At the r2SCAN level, NbWB<sub>2</sub> (Amm2) shows an average volume per atom of 10.8 Å³/atom.

According to HSE06, B2 NiMn (Pm-3m) (+2% uniaxial strain along [001]) has an average volume per atom of 13.0 Å³/atom. Measurements on unstrained NiMn (Pm-3m) find a volume of 13.23 Å³/atom (diffraction).

At the EAM (force field) level, PtPdNi<sub>5</sub> (Imm2) shows an average volume per atom of 12.0 Å³/atom.

According to PBEsol, CaIrRhO<sub>6</sub> (P-31m) has an average volume per atom of 12.6 Å³/atom.